Simulation summary

2H-WSSe
functional: PET-MAD-S 1.6+D3(BJ) (machine-learned potential)
lowest zone-centre optic mode frequency (negative when imaginary): 25.13 cm^-1

δ′-Ti2N [I41/amd], +1% biaxial strain in the (001) plane
functional: PET-OMAD-S (machine-learned potential)
mean atomic volume: 12.5 Å^3/atom
experimental value: unstrained Ti2N (I41/amd): volume = 12.58 Å³/atom (diffraction)

GaB5As6 [Pmm2], -3% [001] uniaxial strain
functional: DFT (LDA)
strain energy E_s: 8.640 meV atom⁻¹
σ (uniaxial, tension positive): -6.219 GPa

Al3PAs2 [P3m1]
functional: DFT-PBEsol
electron band mass: 0.32 m_e

aluminum gallium nitride (Al5GaN6) [P31m]
functional: vdW-DF-C09
remark: doubtful: it includes the strain energy of another functional's geometry
E_form: -1.58 eV per atom

ordered Ta0.5Nb0.5O2 [Cmmm], 10 GPa
functional: DFT-PBE
calculated band gap: 0.00 eV

ordered Hg0.8Zn0.2Se [R3m], +1% [0001] uniaxial strain
functional: DFT-PBEsol
mean ε_trans: -0.327 %

SnHf2CGe2 [P3m1]
functional: rev-vdW-DF2
mean atomic volume: 21.4 Å^3/atom

NbSi2 [P6/mmm]
functional: DFT-PBEsol
mean atomic volume: 14.5 Å^3/atom
experimental value: NbSi2 (P6222): volume = 14.60 Å³/atom (diffraction)

W2Mo2S7Se [P3m1]
functional: GFN1-xTB (tight binding)
remark: doubtful: it relaxed to a cell whose proportions differ from the given one's by over 8%; without LO-TO splitting
ω_max(Γ): 444 cm^-1

cesium copper bromide (CsCuBr3) [C222_1], -1% (010) biaxial strain
functional: DFT-PBEsol
mean atomic volume: 29.1 Å^3/atom
experimental value: unstrained CsCuBr3 (C2221): volume = 30.98 Å³/atom (diffraction)

rhombohedral CsGeBr3 [R3m]
functional: DFT-PBEsol
remark: doubtful
calculated band gap: 0.47 eV

hafnium tantalum niobium carbide (HfTa3NbC5) [Imm2], -1.5% (001) biaxial strain
functional: DFT-PBE
mean atomic volume: 11.2 Å^3/atom

cubic CsO4Cl [F-43m], +0.8% biaxial strain in the (001) plane
functional: PET-MAD-S 1.6 (machine-learned potential)
strain energy E_s: 0.316 meV atom⁻¹
mean biaxial stress (tension positive): 0.298 GPa

beta-Mg2P2O7, -0.8% (001) biaxial strain
functional: PBE0@PBE
calculated E_g (direct): 8.495 eV

ordered Si0.5Ge0.5 [Pmma], -3% (100) biaxial strain
functional: Tersoff (force field)
remark: without LO-TO splitting
ω_max(Γ): 531 cm^-1
experimental value: Si0.5Ge0.5 (diamond-type random alloy, Fd-3m): highest zone-centre phonon = 490 cm⁻¹ (film, 300 K, Raman scattering)

In6AlAs5Sb2 [Cm], +0.5% [010] uniaxial strain
functional: DFT-PBEsol
lattice parameter a: 14.45 Å
length of lattice vector b: 4.372 Å
c lattice constant: 12.99 Å
mass density: 5.424 g cm⁻³
nearest-neighbor distance averaged over all atoms: 2.617 Å
shortest center-to-vertex distance in the Sb coordination polyhedron: 2.670 Å

chromium iron germanide (CrFeGe) [P-62m]
functional: DFT-PBEsol
mean atomic volume: 12.3 Å^3/atom

magnesium zinc oxide (MgZn2O3) [P3m1]
functional: rigid-ion Morse (force field)
mean atomic volume: 11.8 Å^3/atom

cadmium copper oxide (CdCuO2) [R3m], +1% [0001] uniaxial strain, lateral dimensions fixed
functional: WC
DOS within ~0.2 eV of E_F: 0.755 states/eV per atom
average Fermi velocity: 2.059 10⁵ m/s
largest single-site spin moment (m_max): 0.000 μ_B
strain energy E_s: 0.753 meV atom⁻¹
σ (uniaxial, tension positive): 1.860 GPa

YSc4InN6 [Cm]
functional: DFT-PBEsol
mean atomic volume: 11.9 Å^3/atom

cobalt zirconium fluoride (CoZrF6) [Fm-3m], at the lattice parameters of CrZrF6
functional: RPBE
magnetization M: 0.38 μB per atom

Cd2SeTe [R3m]
functional: PBEsol0
calculated band gap: 1.68 eV

intermetallic NiAl2 [P-3m1]
functional: RPBE
DOS within ~0.2 eV of E_F: 0.388 states/eV per atom
average Fermi velocity: 6.273 10⁵ m/s